Simulation summary

- IrFe8 [#139]: AM05 magnetic moment 0.00 μ_B/atom
- Pb4SSe2Te [R3m]: PET-MAD-S 1.6 (machine-learned potential) softest optical mode frequency at q = 0 (negative if unstable) 31.53 1/cm
- BaScB2O6 [#148], -2% uniaxial strain along [1-100]: LDA electronic density of states near the Fermi level (within about 0.2 eV) 0.494 states/eV per atom
- Mn2Pt2Ni3 [Cmmm]: MACE-MPA-0 (machine-learned potential) ΔE_f -0.06 eV atom⁻¹
- FePd3Ag [#63]: EAM (force field) (remark: without LO-TO splitting) maximum zone-center phonon frequency (no LO-TO splitting) 220 1/cm
- Hf3Zr2N4 [#12]: MACE-MPA-0 (machine-learned potential) Hill shear modulus 109.6 GPa, Hill-averaged Young's modulus 280.0 GPa, Poisson's ratio (Hill) 0.277, polycrystalline P-wave velocity 5.728 km s⁻¹, isotropic aggregate V_S 3.182 km s⁻¹, Debye temperature from elastic wave velocities 446.6 K
- Rb3NiH6 [#225]: PET-OMat-S (machine-learned potential) (remark: without LO-TO splitting) maximum zone-center phonon frequency (no LO-TO splitting) 1488 1/cm
- Pb5S2SeTe2 [#107], at 1.5 GPa: HSE06 calculated energy gap 0.73 eV
- CdO [#154], on the lattice of HgO: rev-vdW-DF2 (remark: doubtful: a control may not isolate what it is meant to, or may not be quite as described) elastic stiffness coefficient c44 23.55 GPa
- Ta8Ge [I4/mmm]: PET-OMat-S (machine-learned potential) (remark: doubtful: the cell is unstable against strain in DFT) K_0 180 GPa
- LaFe12 [I4/mmm]: r2SCAN electronic density of states near the Fermi level (within about 0.4 eV) 0.742 states/eV per atom, near-E_F spin polarization -57.09 %, maximum spin magnetic moment on a single atom 2.897 μB
- C6H16Ga2Cl4N2 [#2], on the lattice of C6H16Al2Cl4N2: sX-LDA calculated energy gap 5.69 eV
- Te2O3F2 [#2]: PET-OMAD-S+D3(BJ) (machine-learned potential) atomic volume 13.4 A^3/atom
- Fe4MnRuPt4Ni2 [P4mm]: HSE06 magnetic moment 1.91 μ_B/atom
- HfZr2N [#65]: BLYP ΔE_f -0.99 eV atom⁻¹
- Pd5Ag2As [#139]: PBEsol atomic volume 15.1 A^3/atom
- α-Ga2O3, +1.2% biaxial strain in the (10-10) plane: PBEsol (remark: doubtful) hole effective mass m_h* harmonically averaged over directions 1.283 mₑ
- SbPOCl8 [#62], at 1.5 GPa: rVV10 atomic volume 23.9 A^3/atom; vs measured: SbPOCl8 (Pnma) at ambient pressure: volume 26.86 Å³/atom (diffraction)
- MgPtGa [#189]: SCAN+rVV10 ΔE_f -0.88 eV atom⁻¹
- MoF6 [#162], at 2 GPa: DSH calculated lowest direct band-gap energy E_dir 8.949 eV
- ScCoBC [#25]: AM05 electronic density of states near the Fermi level (within about 0.4 eV) 0.576 states/eV per atom
- Sc2Pt9Ga [#123]: LDA ΔE_f -0.89 eV atom⁻¹
- Sc4As2SbSe [P2/m]: LDA (remark: doubtful: it includes the strain energy of another functional's geometry) ΔE_f -1.45 eV atom⁻¹
- stannite CuMn2InSe4, -0.5% uniaxial strain along [110]: PBEsol hole effective mass m_h* harmonically averaged over directions 2.632 mₑ, maximum spin magnetic moment on a single atom 3.997 μB, strain-induced change in total energy 0.087 meV per atom, uniaxial stress σ (positive in tension) -0.238 GPa